According to MACE-MPA-0 (machine-learned potential), As2 Co1 Ni1 Y1 (P4/nmm) has a V/N of 15.9 Å³/atom.

At the r²SCAN level, Ge1 O4 Si1 (Cmmm) shows a V/N of 8.5 Å³/atom.

At the MS-B86bl level, O2 Pr2 Te1 (P-3m1) shows a V/N of 21.2 Å³/atom. As measured, O2 Pr2 Te1 (I4/mmm) has a volume of 21.16 Å³/atom (diffraction).

At the PET-OMAD-S+D3(BJ) (machine-learned potential) level, Cd1 Hg1 S6 Zn4 (P3m1) shows a V/N of 20.4 Å³/atom.

According to r2SCAN+D4, Bi2 Te3 (P21/m) has a V/N of 36.5 Å³/atom. In the lab, Bi2 Te3 (R-3m) shows a volume of 33.87 Å³/atom (diffraction).

According to PBEsol, Cu2 Se4 Sr1 (I41/a) has a V/N of 23.9 Å³/atom.

According to r²SCAN, Al2 Ga4 P1 Sb5 (P3m1) (uniaxial strain ε = +2.25% along [1-100]) has a V/N of 27.8 Å³/atom.

According to AM05, Pb2TeSe (P4/mmm) has a V/N of 28.8 Å³/atom.

At the SevenNet-0 (machine-learned potential) level, Al7 Co2 Ni3 Pt2 (P4/mmm) (+1% biaxial strain parallel to (001)) shows a V/N of 12.8 Å³/atom.

At the PBEsol level, As4 Ba1 Ca1 Mg4 (Cmmm) shows a V/N of 23.9 Å³/atom.

At the PBEsol level, Cs4Sn2Cl4IBr3 (Amm2) shows a V/N of 39.2 Å³/atom.

According to PBEsol, Mn3Co2PtNi2 (Fmm2) (+2.4% biaxial strain in the (001) plane) (remark: doubtful) has a V/N of 11.7 Å³/atom.

According to rev-vdW-DF2, Ti3Te4 (R-3m) has a V/N of 25.1 Å³/atom.

According to MACE-MPA-0 (machine-learned potential), Fe4 Ti3 V1 (P4/mmm) has a V/N of 12.7 Å³/atom.

At the Stillinger-Weber (force field) level, Hg6S4SeTe (P3m1) (-1% uniaxial strain along [11-20]) shows a V/N of 26.7 Å³/atom.

At the PBEsol level, CuAgCrO4 (I-4) shows a V/N of 14.5 Å³/atom.

According to AM05, Sr2FeWSe6 (Fm-3m) has a V/N of 24.1 Å³/atom.

At the PBEsol level, MnP-type WP (Pnma) (uniaxial strain ε = +0.75% along [010]) shows a V/N of 14.4 Å³/atom. Experimentally, unstrained WP (Pnma) has a volume of 14.39 Å³/atom (diffraction).

At the TM level, Ir6 Nb1 Ta1 (P-6m2) (+1.5% biaxial strain parallel to (0001)) shows a V/N of 15.0 Å³/atom.

According to PBEsol, Ba1 O6 Ru1 Sb2 Sr2 (P3m1) (+1% biaxial strain parallel to (0001)) has a V/N of 15.8 Å³/atom.

At the PBEsol level, Ca2LaScCu2Se6 (Pm) shows a V/N of 23.3 Å³/atom.

According to PET-OMAD-S (machine-learned potential), Al1 Ga1 Sb2 (Pmm2) has a V/N of 28.8 Å³/atom.

According to rVV10, CH6N4O4 (P21/c) (at 4 GPa) has a V/N of 7.7 Å³/atom. Measurements on CH6N4O4 (P21/c) at ambient pressure find a volume of 9.09 Å³/atom (296 K, diffraction).

At the r²SCAN level, pre-perovskite PbTiO3 (I4/m) (-3.6% uniaxial strain along [001]) shows a V/N of 14.7 Å³/atom. Measurements on unstrained PbTiO3 (I4/m) find a volume of 14.65 Å³/atom (293 K, diffraction).